DFT results

Calculations on ZnCl2 in No. 72 with PBE+D3(BJ) (remark: doubtful) yield a lattice constant b of 9.796 Å. As measured, BiB3O6 (monoclinic, C2) has a = 7.116, b = 4.993, c = 6.508 Å (crystal structure from earlier work, on the paper's own axes). With PBE, we obtain for alpha-BiB3O6 ((100)-plane biaxial strain: +0.75%) (remark: doubtful) a lattice constant b of 5.618 Å. Calculations on Ga2ZnLi in No. 10 with r²SCAN (remark: doubtful) yield a lattice constant b of 5.627 Å. Experiment gives HFeO2 (Cmcm) a = 3.08, b = 12.5, c = 3.87 Å (295 K, on the paper's own axes) and a density of 4 g/cm³ (lepidocrocite, specific gravity of mineral). With PBEsol, we obtain for HFeO2 in No. 63 (remark: not the ground state; doubtful: the cell's symmetry or starting geometry may have kept it from a lower structure) a lattice constant b of 11.41 Å, a mass density of 4.517 g/cm^3 and an average nearest-neighbor distance ⟨d_NN⟩ of 1.563 Å. Calculations on HfPtSe4 in C2/m (+2% biaxial strain in the (100) plane) with r2SCAN+rVV10 yield a lattice constant b of 3.802 Å, a c-axis lattice parameter of 6.328 Å, a mass density of 7.820 g/cm^3, an average nearest-neighbor distance ⟨d_NN⟩ of 2.577 Å, a min. Se–1NN distance of 2.555 Å and a maximum distance from Se to its first-shell neighbors of 2.684 Å. With PBE, we obtain for BiCuBr4 in No. 65 (remark: doubtful) a lattice constant b of 10.54 Å and a c-axis lattice parameter of 4.003 Å. In experiments on AuKS (Cmcm), a = 6.304, b = 7.85, c = 6.52 Å (diffraction, on the paper's own axes). With PBEsol, we obtain for AuKS in No. 63 (ε_[001] = -2.4%, uniaxial) (remark: doubtful) a lattice constant b of 7.928 Å and a maximum distance from K to its first-shell neighbors of 3.801 Å. With PBEsol, we obtain for Fe4SrKAs4 in No. 12 a lattice constant b of 3.845 Å, a c-axis lattice parameter of 7.666 Å, a mass density of 5.968 g/cm^3, an average nearest-neighbor distance ⟨d_NN⟩ of 2.484 Å, a ∠(a, c) of the conventional cell of 107.3 degrees and a min. K–1NN distance of 3.260 Å. With r²SCAN, we obtain for Li4ZrCO6 in C2 (at 16 GPa) (remark: doubtful) a lattice constant b of 5.376 Å. With PBEsol, we obtain for a 2D form of GeS (remark: doubtful) a lattice constant b of 4.030 Å. With PBEsol, we obtain for MnCr3Te4 in No. 10 a lattice constant b of 4.074 Å, a c-axis lattice parameter of 7.068 Å, a mass density of 7.015 g/cm^3, an average nearest-neighbor distance ⟨d_NN⟩ of 2.772 Å and a ∠(a, c) of the conventional cell of 90.01 degrees. With PBEsol, we obtain for CuAgO in No. 67 (remark: doubtful) a lattice constant b of 7.554 Å and a c-axis lattice parameter of 3.923 Å. With PBE+D3(BJ), we obtain for TaScCl8 in No. 3 ((001)-plane biaxial strain: -1%) (remark: doubtful) a lattice constant b of 7.220 Å and a c-axis lattice parameter of 6.257 Å. Calculations on a sheet of AgF2 with PBE yield a lattice constant b of 5.989 Å and an average nearest-neighbor distance ⟨d_NN⟩ of 2.100 Å. With PBEsol, we obtain for Bi4Ga4CdPt in No. 21 (under an applied pressure of 4.5 GPa) a lattice constant b of 11.55 Å, a mass density of 10.24 g/cm^3, an average nearest-neighbor distance ⟨d_NN⟩ of 2.755 Å and a mean bond length between the Pt site and its 8 nearest neighbours of 2.753 Å. Calculations on YScSi2O7 in C2 with PBEsol (remark: doubtful) yield a lattice constant b of 8.665 Å and a mean bond length between the Sc site and its 6 nearest neighbours of 2.111 Å.